First-principles data

compound & symmetry & system & theory & remark & top optical phonon [cm⁻¹] & expt. \\
\hline
Li2MgSSe3Sn & No. 8 & - & PET-OMat-S (machine-learned potential) & without LO-TO splitting & 349 & - \\
NaLiSc2Te4 & I-4 & - & r2SCAN+D3(BJ) & without LO-TO splitting & 271 & - \\
SrMgTe2 (strontium magnesium telluride) & No. 166 & - & PET-OMAD-S (machine-learned potential) & without LO-TO splitting & 219 & - \\
PtS6Se2Sn3 & No. 156 & - & rVV10 & without LO-TO splitting & 326 & - \\
In2GaAlO6 & P-6m2 & - & PBEsol & without LO-TO splitting & 717 & - \\
SiS2-type BeBr2 & - & - & r2SCAN+D3(BJ) & without LO-TO splitting & 598 & highest zone-centre phonon = 585 cm⁻¹ (powder, Raman spectroscopy) \\
MoS3 & Imma & - & PBEsol & without LO-TO splitting & 466 & - \\
MgTiF6 (magnesium titanium fluoride) & No. 225 & - & PBEsol & without LO-TO splitting & 665 & - \\
CuGa5Te8 (copper gallium telluride) & No. 111 & - & PBEsol & without LO-TO splitting & 232 & - \\
TiAgNiAl & F-43m & - & PBEsol & without LO-TO splitting & 276 & - \\
ordered In0.2Al0.8P0.8As0.2 & No. 160 & - & r²SCAN & without LO-TO splitting & 471 & - \\
CsKNaAs & P-3m1 & - & HSE06 & without LO-TO splitting & 158 & - \\
intermetallic InBi & No. 216 & - & PBEsol & without LO-TO splitting & 140 & - \\
PdAu2Zn2 & R-3m & -1.5% biaxial strain in the (0001) plane, other dimensions held & MACE-MPA-0 (machine-learned potential) & without LO-TO splitting & 173 & - \\
B2Ir2LaN & No. 139 & [001] axis strained uniaxially by -0.8% & SevenNet-0 (machine-learned potential) & without LO-TO splitting & 734 & - \\
BeAg2TiSe4 & I-4 & - & HSE06 & without LO-TO splitting & 446 & - \\
AsCa4ClSSe & No. 119 & uniaxially strained by +1% along [100], zero transverse strain & r²SCAN & without LO-TO splitting & 229 & - \\
intermetallic TaAu & No. 129 & [100] axis strained uniaxially by +1.2% & PET-OMAD-S (machine-learned potential) & without LO-TO splitting & 175 & - \\
Li2ScRhO4 (lithium scandium rhodium oxide) & No. 10 & - & PBEsol & without LO-TO splitting & 560 & - \\
LaCoIn5 & P4/mmm & - & HSE06 & without LO-TO splitting & 183 & - \\
intermetallic TiRhNiCu & No. 47 & - & HSE06 & without LO-TO splitting & 265 & - \\
ordered Si0.5Ge0.5 & No. 187 & applied [0001]–[11-20] shear of +1.2% & Tersoff (force field) & without LO-TO splitting & 503 & Si0.5Ge0.5 (diamond-type random alloy, Fd-3m): highest zone-centre phonon = 490 cm⁻¹ (film, 300 K, Raman scattering) \\
SrLa2SnO6 & R3 & on the lattice of CaLa2SnO6 & PBEsol & without LO-TO splitting & 643 & - \\
W2GaC (tungsten gallium carbide) & No. 160 & +2.4% (0001) biaxial strain, out-of-plane dimension fixed & PET-OMAD-S (machine-learned potential) & without LO-TO splitting & 656 & - \\